{"formula": "tetragonal BaSrRuO4", "sg": "I4mm", "case": "-3% biaxial strain parallel to (001)", "xc": "DFT (PBEsol)", "V/N [Å^3/atom]": 14}
{"formula": "SiS2-type beryllium dichloride", "xc": "MACE-MPA-0+D3(BJ) (machine-learned potential)", "V/N [Å^3/atom]": 23, "measured": "volume = 22.58 Å³/atom (diffraction)"}